DFT results

HgIn2Se2 in P63/mmc / r2SCAN+rVV10 / calculated least direct gap: 0.92 eV
layered LiNbO₂ / HSE06 hybrid DFT / calculated least direct gap: 2.39 eV
LiAgF4 in I4/mcm / HSE06 hybrid DFT / calculated least direct gap: 3.22 eV
TlSn₂F₇ in P312, no. 149 / HSE06 hybrid DFT / calculated least direct gap: 3.62 eV
AlSbCl₆ in P6₃, no. 173 / HSE06 hybrid DFT / calculated least direct gap: 5.21 eV
Ba₂ZnF₆ in I4/mmm, no. 139 / HSE06 hybrid DFT / calculated least direct gap: 8.15 eV / density: 5.44 g/cm³ / energy above competing phases: 27 meV/atom
KSrH₃ in R3c, no. 161 / HSE06 hybrid DFT / calculated least direct gap: 4.33 eV
TlInCl₂ in Fm-3m, no. 225 / HSE06 hybrid DFT / calculated least direct gap: 2.12 eV
Th₃Ni₃Sb₄ in I-43d, no. 220 / r2SCAN+rVV10 / calculated least direct gap: 1.02 eV
B₂O₃ in C2, no. 5 / HSE06 hybrid DFT / calculated least direct gap: 8.43 eV
PtRhSeBr5 in P-1 / HSE06 hybrid DFT / calculated least direct gap: 1.83 eV
K2PdBr2F2 in Cm / HSE06 hybrid DFT / calculated least direct gap: 2.73 eV
Cu2CdTiTe4 in P-42m / HSE06 hybrid DFT / calculated least direct gap: 2.07 eV
1T-HfSe₂ / HSE06 hybrid DFT / calculated least direct gap: 2.27 eV [measured: smallest direct gap = 2.02 eV (1T, reflectivity)]
KScS₂ in R-3m, no. 166 / HSE06 hybrid DFT / calculated least direct gap: 3.72 eV
LiIn(CO₃)₂ in C2/c, no. 15 / HSE06 hybrid DFT / calculated least direct gap: 5.80 eV / density: 3.71 g/cm³ / energy above competing phases: 38 meV/atom
Li₃YBr₄Cl₂ in C2, no. 5 / HSE06 hybrid DFT / calculated least direct gap: 5.35 eV
Ag₂WSe₄ in I-42m, no. 121 / HSE06 hybrid DFT / calculated least direct gap: 1.95 eV
RbAg₃TeSe in C2/m, no. 12 / HSE06 hybrid DFT / calculated least direct gap: 0.76 eV
Ba₃I₅Cl in Amm2, no. 38 / HSE06 hybrid DFT / calculated least direct gap: 4.04 eV
CaNbOF₅ in I4mm, no. 107 / HSE06 hybrid DFT / calculated least direct gap: 6.28 eV
Rb₂RhH₇ in Fmm2, no. 42 / HSE06 hybrid DFT / calculated least direct gap: 4.81 eV
PdSnS in Pca21 / HSE06 hybrid DFT / calculated least direct gap: 0.62 eV
Cs₂LiLaI₆ in P-3m1, no. 164 / r2SCAN+rVV10 / calculated least direct gap: 3.45 eV
ThCO₄ in I4₁/amd, no. 141 / HSE06 hybrid DFT / calculated least direct gap: 5.84 eV
PbBi₂Po₂Te₂ in R-3m, no. 166 / HSE06 hybrid DFT / calculated least direct gap: 0.60 eV
alpha-PtO₂ in P-3m1, no. 164 / HSE06 hybrid DFT / calculated least direct gap: 3.60 eV
ordered Ge₀.₅Si₀.₅S₂ in I-4, no. 82 / HSE06 hybrid DFT / calculated least direct gap: 3.80 eV
SiBr₂ in Pnma, no. 62 / HSE06 hybrid DFT / calculated least direct gap: 2.63 eV
BaTa2S4 in P212121 / HSE06 hybrid DFT / calculated least direct gap: 1.17 eV / calculated band gap with spin-orbit coupling: 0.96 eV
TlGeCl₃ in R3c, no. 161 / HSE06 hybrid DFT / calculated least direct gap: 4.33 eV
Mg₃BN₃ in P-6m2, no. 187 / HSE06 hybrid DFT / calculated least direct gap: 2.57 eV